First-principles data

antifluorite sodium selenide (Fm-3m), 2 GPa | PBEsol on HSE06 bands + spin-orbit coupling | one-third of the trace of the electron mobility tensor at 300 K: 128.5 cm²/Vs
platinum (Pt) | r2SCAN | density of states within about 0.2 eV of the Fermi energy: 1.736 states/eV per atom | mean Fermi speed: 4.389 10⁵ m/s | polarization-averaged intraband plasma energy: 8.850 eV | orientation-averaged ρλ product: 3.605 10⁻¹⁶ Ω m²; vs lab value: plasma energy 5.15 eV (Drude fit by eye to infrared optical constants)
CsRb3I4 (Pm-3m) | PET-OMAD-S (machine-learned potential) | bulk elastic modulus: 9 GPa
wurtzite InN (P63mc) | PBEsol on HSE06 bands + spin-orbit coupling | basal-plane μp at 300 K: 56.63 cm²/Vs | μh (∥ c, 300 K): 41.96 cm²/Vs | hole mobility along the stress direction at 300 K: 56.63 cm²/Vs | average hole mobility perpendicular to the stress at 300 K: 49.30 cm²/Vs; vs lab value: hole mobility 30 cm²/(V s) (wurtzite, 300 K)